Computed values

| Crystal | Space group | System | Method | Calculated minimum direct band gap [eV] | observed |
|---|---|---|---|---|---|
| trigonal ordered Hf$_{0.5}$Zr$_{0.5}$S$_2$ | P$\bar{3}$m1 | under uniaxial strain of -2.4% in the [1$\bar{1}$00] direction, other dimensions fixed | PBE+D3(BJ) | 1.395 | - |
| Ga2AlP3 | P3m1 | on the lattice of Ga2AlAs3 | GW (G₀W₀@PBE) | 1.499 | - |
| monoclinic ScAl$_2$BN$_4$ | Pm | with the lattice vectors of GaAl$_2$BN$_4$ | PBE0 | 5.378 | - |
| β-germanium nitride | - | under uniaxial strain of -2.25% in the [1$\bar{1}$00] direction, other dimensions fixed | HSE06@PBE | 3.899 | - |
| cubic ruthenium monosilicide | F$\bar{4}$3m | - | GW (G₀W₀@PBEsol) | 0.764 | RuSi (P213): band gap = 0.26 eV (electrical transport) |
| YInSi2O7 | C2 | - | PBE | 3.481 | - |
| trigonal Ga$_5$AlP$_6$ | P3m1 | uniaxial [1$\bar{1}$00] strain of +1% | HSE06@PBE | 2.036 | - |
| monoclinic Lu$_4$InNbO$_{10}$ | Cc | - | PBEsol | 3.018 | - |
| orthorhombic HfSi$_2$O$_6$ | C222 | sheared by +3% between the [001] and [100] axes | HSE06@PBE | 6.882 | - |
| tetragonal sodium antimonite | P4mm | (110) biaxial strain, ε = +2% | LDA | 1.395 | - |
| LiBiBr$_4$ | - | 2D sheet, under an in-plane biaxial strain of -0.5% | LDA+SOC | 2.195 | - |
| trigonal ordered WS$_{1.5}$Se$_{0.5}$ | P3m1 | - | HSE06 | 1.951 | - |
| tetragonal InBP$_2$ | P$\bar{4}$m2 | (001) biaxial strain, ε = +3% | LDA | 0.386 | - |
| trigonal SnSi$_5$C$_6$ | P3m1 | uniaxial [0001] strain of -3% | PBE | 2.323 | - |
| TiSiO4 | Cmmm | - | GW (G₀W₀@PBE) | 2.707 | - |
| KNO3 | R3m | - | HSE06@PBE | 5.080 | - |
| MoSSe | - | 2D sheet | HSE06@PBE | 2.059 | - |
| BaTiO3 | Amm2 | - | LDA | 2.822 | BaTiO3 (tetragonal, P4mm): smallest direct gap = 3.05 eV (single crystal, 298 K, from k^2 extrapolation, optical absorption edge) |
| GeSi5N8 | R-3m | -3% biaxial strain in the (0001) plane | GFN1-xTB (tight binding) | 2.755 | - |
| GeZrO4 | P21/c | - | HSE06@PBE | 4.109 | - |
| trigonal sulfur | P3$_2$21 | - | TASK | 2.787 | - |
| cubic cuprous oxide | Pn$\bar{3}$m | - | GW (G₀W₀@PBE) | 1.092 | band gap = 2.2 eV (0 K) |
| rhombohedral Mg$_6$ZnO$_7$ | R$\bar{3}$m | uniaxial [11$\bar{2}$0] strain of +2% | r2SCAN | 4.192 | - |
| tetragonal ordered Hf$_{0.75}$Zr$_{0.25}$O$_2$ | P$\bar{4}$m2 | - | PBE | 4.408 | - |